Simulation summary

## ZrSSe (P3m1), neutral S-on-Se antisite, 27-atom cell
HSE06@PBE results
theoretical widest gap near the Fermi level: 1.444 eV
theoretical gap between filled and empty levels: 1.444 eV
experiment: ZrSSe (P-3m1): band gap 1.46 eV (single crystal, n-type, approximate)

## triclinic RbKAs2F12 (P-1, No. 2), Sb atom occupying an As lattice site (Sb_As), 1 in every 4 substituted
GGA-PBE results
remark: doubtful: it includes the strain energy of another functional's geometry
substitution energy: -0.3 eV

## rhombohedral Sc2O3 (R-3c, No. 167), Pb atom occupying a Sc lattice site (Pb_Sc), x_Pb = 25%
GGA-PBE results
net spin moment of the cell: 0.968 μB
largest spin moment on one atom: 0.169 μB

## tetragonal FeCoB2 (I-4m2, No. 119), (100) slab, 5.8 Å slab
r²SCAN results
density of states within about 0.2 eV of the Fermi level: 0.540 states/eV per atom
spin polarisation near the Fermi level: -24.21 %
largest spin moment on one atom: 2.176 μB

## LiNO3 (R-3c)
GGA-PBEsol results
remark: doubtful: it includes the strain energy of another functional's geometry
formation energy: -1.1 eV/atom
experiment: formation enthalpy -482.9 kJ/mol (298.15 K, National Bureau of Standards evaluation of thermochemical measurements)

## gamma-MoC, (11-20) slab, 5.8 Å slab
GGA-PBEsol results
mean distance to the nearest neighbour: 2.078 Å
distance between the film's outermost nuclei: 4.128 Å
shortest distance between two atoms: 2.018 Å

## orthorhombic GeSc2Se2Te2 (Imm2, No. 44), (010) slab, 8.7 Å slab
PW91 results
remark: doubtful: it includes the strain energy of another functional's geometry
surface energy: 0.3 J/m2

## monoclinic GaAlSb2 (Pm, No. 6), Si atom occupying a Ga lattice site (Si_Ga) (site 2 of 3), 1 in every 6 substituted
r2SCAN+rVV10 results
remark: doubtful: it includes the strain energy of another functional's geometry
substitution energy: 1.5 eV

## Pd2SeTe (P-6m2), (11-20) surface, 4.1 Å film
DFT-LDA results
work function: 4.7 eV

## orthorhombic Cu2GaAlO4 (Pnnm, No. 58), (001) slab, 4.4 Å slab
GGA-PBEsol results
ionization energy: 4.7 eV

## monoclinic V2TaMoC4 (C2/m, No. 12), (010) slab, 7.5 Å slab
GGA-PBEsol results
work function: 4.5 eV

## HfZrGe2O8 (C2), In substituting for Ge (site 1 of 2), 1 in 4
PET-OMat-S (machine-learned potential) results
substitution energy: 2.6 eV